{"formula": "monoclinic In3GaP3As", "sg": "Cm", "xc": "DFT-LDA", "calculated band gap [eV]": 0.15}
{"formula": "VIr3", "sg": "Pm-3m", "case": "at 9 GPa", "xc": "CHGNet 0.3.0 (machine-learned potential)", "lowest optical-branch frequency at the BZ center (negative for an imaginary mode) [cm^-1]": 58.83}
{"formula": "rhombohedral B5P2As2Sb", "sg": "R3m", "xc": "MACE-MPA-0 (machine-learned potential)", "VRH shear modulus G [GPa]": 68.40, "E_Hill [GPa]": 178.3, "elastic constant C11 [GPa]": 242.9, "elastic constant C12 [GPa]": 96.39, "elastic constant C13 [GPa]": 95.56, "elastic constant C33 [GPa]": 304.0}
{"formula": "tetragonal PtNi4", "sg": "I4/m", "case": "-3% uniaxial strain along [110]", "xc": "HSE06 hybrid DFT", "density of electronic states g(E) within roughly 0.2 eV on either side of the Fermi level [states/eV per atom]": 0.276, "spin polarization around the Fermi energy [%]": -21.57, "largest atomic spin magnetic moment [μ_B]": 1.099, "ΔE vs. the undeformed cell [meV atom⁻¹]": 1.089, "σ_uniaxial (tensile > 0) [GPa]": -1.757}
{"formula": "hexagonal N (nitrogen)", "sg": "P6_3/mmc", "xc": "r2SCAN+D3(BJ)", "remark": "doubtful: two programs disagree under rev-vdW-DF2", "calculated band gap [eV]": 7.39, "experiment": "N2 (Pa-3): optical gap = 8.5 eV (film, 6 K, VUV absorption)"}
{"formula": "rhombohedral RbBa2O6At", "sg": "R-3", "xc": "PET-MAD-S 1.6 (machine-learned potential)", "remark": "without LO-TO splitting", "highest optical phonon frequency at Γ [cm^-1]": 633}
{"formula": "trigonal Ba3SeTe2", "sg": "P-3m1", "xc": "DFT (PBEsol)", "formation enthalpy [eV per atom]": -1.88}
{"formula": "orthorhombic TaHf2MoCo2", "sg": "Fmm2", "xc": "SevenNet-l3i5 (machine-learned potential)", "VRH shear modulus G [GPa]": 38.52, "E_Hill [GPa]": 108.3, "Poisson's ratio from the Hill-averaged bulk and shear moduli": 0.406, "polycrystalline P-wave velocity [km/s]": 4.342, "isotropic aggregate VS [km/s]": 1.727, "elastic-constant Debye temperature TD [K]": 230.6}